Calculated properties

[r2SCAN] Sr₂SnPbO₆ (space group P4/mmm, no. 123): mean atomic volume = 14.2 Å^3/atom
[MACE-MPA-0 (machine-learned potential)] Ti₇V (space group P6̄m2, no. 187): mean atomic volume = 16.8 Å^3/atom
[PBE] Ba₂ZrSnO₆ (space group Fm3̄m, no. 225): mean atomic volume = 14.8 Å^3/atom
[PBE] TaZn₂ (space group P6₃/mmc, no. 194): mean atomic volume = 15.0 Å^3/atom
[PBEsol] HfZr₂V₂N₅ (space group R3̄m, no. 166), +1.5% biaxial strain in the (11-20) plane: mean atomic volume = 10.6 Å^3/atom
[optB88-vdW] In₅AlAs₄P₂ (space group Pmm2, no. 25): mean atomic volume = 27.7 Å^3/atom
[r2SCAN+rVV10] WPtS₂Se₂ (space group C2/m, no. 12), at 1 GPa: mean atomic volume = 20.1 Å^3/atom
[PBE+D3(BJ)] Bi2Sb4Se2Te7 (space group C2/m), +2.4% uniaxial strain along [010]: mean atomic volume = 31.1 Å^3/atom
[r2SCAN+rVV10] Pb₂Hf₂N₃F₃ (space group Pmmm, no. 47), at 4 GPa: mean atomic volume = 14.2 Å^3/atom
[PBEsol] Y₂Sc₃N₅ (space group Immm, no. 71): mean atomic volume = 12.5 Å^3/atom
[PBE] rock-salt scandium arsenide (space group Fm3̄m, no. 225): mean atomic volume = 20.7 Å^3/atom; vs measured: volume = 20.39 Å³/atom (diffraction)
[rigid-ion Morse (force field)] t-zirconia, at 2.5 GPa (remark: doubtful: this method may have relaxed the cell to another structure than the given one): mean atomic volume = 10.9 Å^3/atom; vs measured: ZrO2 (P42/nmc) at ambient pressure: volume = 11.16 Å³/atom (diffraction)
[r2SCAN+rVV10] CaMn₂PAs (space group P3m1, no. 156), at 4 GPa: mean atomic volume = 19.2 Å^3/atom
[r2SCAN+SOC] CuC₆ (space group P6/mmm, no. 191) (remark: doubtful: it relaxed to a cell whose proportions differ from the given one's by over 8%): mean atomic volume = 9.4 Å^3/atom
[MACE-MPA-0 (machine-learned potential)] marcasite-type RuAs2 (space group Pnnm), at 16 GPa: mean atomic volume = 15.8 Å^3/atom; vs measured: RuAs2 (Pnnm) at ambient pressure: volume = 16.61 Å³/atom (diffraction)
[PBE] elpasolite Cs2NaYF6 (space group Fm-3m): mean atomic volume = 19.4 Å^3/atom
[rev-vdW-DF2] hexagonal GST (space group P3̄m1, no. 164): mean atomic volume = 30.1 Å^3/atom
[LDA] sodium nitride (space group P6₃/mmc, no. 194): mean atomic volume = 15.2 Å^3/atom; vs measured: Na3N (Pm-3m): volume = 26.37 Å³/atom (293 K, diffraction)
[r2SCAN] ordered CuSe₀.₅Te₀.₅ (space group P6̄m2, no. 187), +1.6% uniaxial strain along [0001]: mean atomic volume = 18.8 Å^3/atom
[PET-OMat-S (machine-learned potential)] ordered Ge₀.₁₂₅Sn₀.₈₇₅ (space group P4̄3m, no. 215), -0.8% uniaxial strain along [110]: mean atomic volume = 35.0 Å^3/atom
[rev-vdW-DF2] PbSi₄C₃Ge₂ (space group R3m, no. 160): mean atomic volume = 15.3 Å^3/atom
[PBE] GaAlP2 (space group R3m): mean atomic volume = 20.9 Å^3/atom
[PET-OMAD-S (machine-learned potential)] CdHg₅S₃Te₃ (space group P3m1, no. 156): mean atomic volume = 29.8 Å^3/atom
[PET-OMat-S (machine-learned potential)] ZnAl2S4 (space group Fd-3m), +1.6% uniaxial strain along [110]: mean atomic volume = 18.4 Å^3/atom; vs measured: unstrained ZnAl2S4 (Fd-3m): volume = 17.88 Å³/atom (diffraction)
[r2SCAN+rVV10] 2H graphite (carbon), +1% biaxial strain in the (0001) plane: mean atomic volume = 8.9 Å^3/atom; vs measured: unstrained C (P63/mmc): volume = 8.82 Å³/atom (diffraction)
[PBE] Mg4NiCu (space group P6222): mean atomic volume = 17.6 Å^3/atom
[vdW-DF2] LiBiO2 (space group P4mm), +1.5% biaxial strain in the (100) plane: mean atomic volume = 16.0 Å^3/atom; vs measured: unstrained LiBiO2 (Ibam): volume = 14.51 Å³/atom (diffraction)
[optB88-vdW] MnZnO₂ (space group Pmc2₁, no. 26): mean atomic volume = 12.9 Å^3/atom
[MACE-MPA-0 (machine-learned potential)] WMoO6 (space group I4/mmm), at 7.5 GPa: mean atomic volume = 13.8 Å^3/atom
[PBE] Al4PAs2Sb (space group Pmm2), +0.8% uniaxial strain along [100]: mean atomic volume = 24.4 Å^3/atom
[PBE+D3(BJ)] ordered ReS₁.₅Se₀.₅ (space group P3m1, no. 156), at 1.5 GPa: mean atomic volume = 16.9 Å^3/atom
[PET-OMat-S (machine-learned potential)] Sr₃AsSb (space group Pm3̄m, no. 221), at 1 GPa: mean atomic volume = 38.8 Å^3/atom